Simulation summary

With N12, we obtain for ordered Na0.5Li0.5RuO3 in C2 a formation energy of -1.12 eV per atom.
With optB88-vdW, we obtain for the (11-20) surface of AgYSe2 in P-3m1 (4.0 Å film) (remark: doubtful: it includes the strain energy of another functional's geometry) a surface energy of 0.57 J/m².
With r2SCAN+rVV10, we obtain for the (010) surface of Ni5Ru in Pmmn (3.7 Å film) a density of states within about 0.2 eV of the Fermi level of 0.976 states/eV per atom, a spin polarisation near the Fermi level of -59.22 % and a largest spin moment on one atom of 1.571 μB.
Calculations on the point defect Vac_{Ag}× (site 1 of 2) in MnAg2MgO4 in P2/m (32-atom cell) with SCAN0 yield a computed gap between filled and empty levels of 0.000 eV, a net spin moment of the cell of 11 μB and a largest spin moment on one atom of 3.010 μB.
When Ti2CeO6 (C2/m) is measured, the formation enthalpy is -2949 kJ/mol (298 K, oxide melt drop solution calorimetry). Calculations on Ti2CeO6 in P-31m with MACE-MPA-0 (machine-learned potential) yield a formation energy of -3.33 eV per atom.
With BLYP, we obtain for AlFe8 in I4/mmm a density of states within about 0.4 eV of the Fermi level of 1.068 states/eV per atom, a spin polarisation near the Fermi level of -1.90 % and a largest spin moment on one atom of 2.203 μB.
Calculations on the (100) surface of W3TiN4 in Imm2 (4.3 Å film) with r2SCAN yield a mean distance to the nearest neighbour of 2.060 Å, a distance between the film's outermost nuclei of 2.721 Å and a shortest distance between two atoms of 2.028 Å.
Measurements on bulk YbB6 (cubic hexaboride (CsCl-type arrangement), Pm-3m) find a band gap of 0.32 eV (single crystal, 30 K, ARPES with K-dosing and non-parabolic dispersion fits). With HSE06, we obtain for the (110) surface of YbB6 in Pm-3m (14.5 Å film) (remark: 4f levels left out) a computed band gap of 0.00 eV.